Computed values

Within PET-MAD-S 1.6 (machine-learned potential), tetragonal Sn2Ba3 (P4_32_12) (+0.5% uniaxial strain along [001]) is found to have a volume of 39.7 Å³/atom.

Measurements on HgLa (Pm-3m) find a volume of 28.85 Å³/atom (diffraction). CsCl-type HgLa was studied in r2SCAN meta-GGA, where its volume equals 29.7 Å³/atom.